Calculated properties

ordered Ge0.875Sn0.125 (No. 215) by r2SCAN → formation energy from the elements 0.03 eV per atom
IrAsTe (No. 31) by r2SCAN → formation energy from the elements -0.50 eV per atom
Ga2AlAsP2 (C2221) by LDA (remark: doubtful: it includes the strain energy of another functional's geometry) → formation energy from the elements -0.42 eV per atom
MnCo8Pt2Pd (Amm2) by HSE06 (remark: doubtful: it includes the strain energy of another functional's geometry) → formation energy from the elements -0.36 eV per atom
Ag3InSnBi (No. 146) by r2SCAN+rVV10 (remark: doubtful: it includes the strain energy of another functional's geometry) → formation energy from the elements 0.10 eV per atom
KAuH3 (No. 139) by WC → formation energy from the elements -0.21 eV per atom
W3TiSe8 (No. 187) by HSE06+D3(BJ) (remark: doubtful: it includes the strain energy of another functional's geometry) → formation energy from the elements -0.73 eV per atom
Ce4Pt3Au (No. 25) by PBEsol → formation energy from the elements -0.85 eV per atom
Sc3Zr3VBi2 (No. 189) by AM05 (remark: doubtful: it includes the strain energy of another functional's geometry) → formation energy from the elements -0.24 eV per atom
In6P3AsSb2 (P3m1) by PBEsol → formation energy from the elements -0.11 eV per atom
Ruddlesden–Popper K3Cd2F7 (I4/mmm) by WC → formation energy from the elements -2.45 eV per atom
Cs2ThCl6 (No. 225) by MACE-MPA-0 (machine-learned potential) → formation energy from the elements -2.30 eV per atom; vs measured: Cs2ThCl6 (P-3m1): formation enthalpy -2128 kJ/mol (298 K, solution calorimetry in hydrochloric acid)
TaNbV2Se6 (R3) by PBEsol → formation energy from the elements -0.68 eV per atom
Ba4Au4AsPBi2 (P-6m2) by SevenNet-0 (machine-learned potential) → formation energy from the elements -0.85 eV per atom
VPbO2 (No. 166) by r2SCAN → formation energy from the elements -1.87 eV per atom
NbSn2S6 (No. 148) by LDA (remark: doubtful: it includes the strain energy of another functional's geometry) → formation energy from the elements -0.80 eV per atom
ScAuTe2 (No. 166) by r2SCAN+rVV10 → formation energy from the elements -0.67 eV per atom
Mo2Ag2CuAl3 (P4mm) by HSE06 → formation energy from the elements 0.14 eV per atom
ZrHfPd2Si4 (Pm) by PET-OMAD-S (machine-learned potential) → formation energy from the elements -0.58 eV per atom
HfTiMo2O10 (P-1) by r2SCAN → formation energy from the elements -2.64 eV per atom
Y2PbSi (Amm2) by MS1 → formation energy from the elements -0.65 eV per atom
Si3Ge6C (No. 160) by r2SCAN (remark: doubtful: it includes the strain energy of another functional's geometry) → formation energy from the elements 0.24 eV per atom
Cd5Cu (Pmmm) by PBEsol → formation energy from the elements 0.04 eV per atom
Ba5Mg (No. 12) by PET-OMat-S (machine-learned potential) → formation energy from the elements 0.01 eV per atom
CuP2MoSe6 (No. 15) by optPBE-vdW (remark: doubtful: it includes the strain energy of another functional's geometry) → formation energy from the elements -0.09 eV per atom
Na2AlH5 (No. 123) by SCAN → formation energy from the elements -0.22 eV per atom
Ru3Ni (No. 123) by LDA → formation energy from the elements 0.16 eV per atom
Pb5SiC4 (No. 8) by PET-MAD-S 1.6 (machine-learned potential) → formation energy from the elements 0.68 eV per atom
W2MnTe4Se2 (No. 156) by r2SCAN+rVV10 (remark: not the ground state) → formation energy from the elements -0.22 eV per atom
TiTaFePt (No. 216) by BLYP (remark: doubtful: it includes the strain energy of another functional's geometry) → formation energy from the elements -0.37 eV per atom
CFN (I4mm) by HSE06+D3(BJ) (remark: doubtful: it includes the strain energy of another functional's geometry) → formation energy from the elements -0.03 eV per atom
MgMn6Se5Te2 (No. 160) by PET-OMat-S (machine-learned potential) → formation energy from the elements -0.39 eV per atom